- ScNi2Ga intermetallic [Cmcm, no. 63]: PBEsol frequency of the lowest Γ-point optical mode (negative values denote imaginary frequencies) 80.38 cm^-1
- SnSbSe [Pnna, no. 52], using the SnAsSe cell parameters: HSE06 calculated VBM–CBM gap 1.40 eV
- In2Pb7 intermetallic [P-31m, no. 162]: r²SCAN theoretical density 10.24 g/cm³, average nearest-neighbor distance ⟨dNN⟩ 3.482 Å, lattice constant a 6.049 Å, c lattice constant 8.596 Å, mean Pb-site bond distance (CN = 12) 3.501 Å
- paraelectric thiourea (CH4N2S): r2SCAN+D3(BJ) CBM effective mass 1.45 m_0
- hafnium telluride HfTe2 [P6_3mc, no. 186], -1.6% isotropic strain within the (0001) plane: r2SCAN+D3(BJ) V/N 30.5 Å3/atom
- MoFeGa intermetallic [I4mm, no. 107]: r²SCAN (remark: doubtful) density of states N(E) averaged over approximately EF ± 0.2 eV 0.683 states/eV per atom, ⟨vF⟩ 3.200 10⁵ m/s, Voigt–Reuss–Hill shear modulus 104.0 GPa, E_VRH 270.3 GPa, c11 351.5 GPa, c12 140.9 GPa
- Sc3SiSe2 [C2/m, no. 12], C2/m-type ordering: MACE-MPA-0 (machine-learned potential) Voigt–Reuss–Hill shear modulus 52.28 GPa, E_VRH 125.0 GPa, largest normal-mode wavenumber at the simulation cell's Brillouin-zone center 322.9 cm^-1, ΔE vs. C2/c order 5.670 meV/atom, ν_VRH 0.196, longitudinal wave velocity of the polycrystalline aggregate 5.667 km/s
- Mg2Al2CdS6 [C2/m]: BEEF-vdW V/N 19.0 Å3/atom
- vanadium palladium gold sulfide V2PdAuS4 [P312, no. 149]: PBEsol V/N 15.6 Å3/atom
- La4As2SbBi [P2/m, no. 10]: HSE06 (remark: doubtful: it includes the strain energy of another functional's geometry) formation enthalpy -1.61 eV per atom
- ordered GaTe0.5Se0.5 [P6_3mc, no. 186]: LDA hole effective mass (harmonic mean over directions) 0.129 m_0
- magnesium lead chloride Mg2PbCl6 [P-31m, no. 162]: PBEsol V/N 24.6 Å3/atom
- 4H-ZnS [P6_3mc, no. 186], uniaxial strain ∥ [0001]: +2%: LAK calculated min. direct gap 3.208 eV; vs experimental value: unstrained ZnS (4H, P63mc): band gap 3.85 eV
- LiO2I [Cmcm]: r2SCAN+D3(BJ) CBM effective mass 0.60 m_0
- RbBrI6 [R-3m, no. 166]: PBEsol V/N 45.9 Å3/atom
- silver thallium niobium oxide Ag2TlNbO4 [I-42m, no. 121]: SevenNet-l3i5 (machine-learned potential) (remark: without LO-TO splitting) ω_max(Γ) 728 cm^-1
- CTi2 [P-3m1, no. 164]: GFN1-xTB (tight binding) c44 91.03 GPa, ν_VRH 0.299
- BaHfTa2O8 [P-3m1]: PBEsol V/N 17.8 Å3/atom
- C13H12N2O2 [P-1, no. 2], at 3 gigapascals: PET-OMat-S+D3(BJ) (machine-learned potential) V/N 7.9 Å3/atom; vs experimental value: C13H12N2O2 (P-1) at ambient pressure: volume 10.06 Å³/atom (298 K, diffraction)
- ordered Ta0.5Nb0.5Pt7 [P-1, no. 2]: HSE06 density of states N(E) averaged over approximately EF ± 0.4 eV 0.532 states/eV per atom
- hafnium vanadium antimonide HfVSb [I4/mmm, no. 139]: r²SCAN theoretical density 10.14 g/cm³, average nearest-neighbor distance ⟨dNN⟩ 2.802 Å, lattice constant a 4.045 Å, c lattice constant 14.06 Å, mean Hf-site bond distance (CN = 9) 2.941 Å
- Ag9Al5Ga intermetallic [R3, no. 146]: HSE06 V/N 18.3 Å3/atom
- barium niobium sulfide BaNbS3 [Pm-3m, no. 221], +1% isotropic strain within the (001) plane: r2SCAN+SOC density of states N(E) averaged over approximately EF ± 0.2 eV 0.285 states/eV per atom, E(ε) − E(0) 2.327 meV/atom, ⟨σ∥⟩ (tension positive) 1.654 GPa
- C6H16O14 [P-1, no. 2], biaxially strained by -1.5% in the (001) plane, cell otherwise fixed: HISS calculated min. direct gap 8.129 eV, hole effective mass (harmonic mean over directions) 1.652 m_0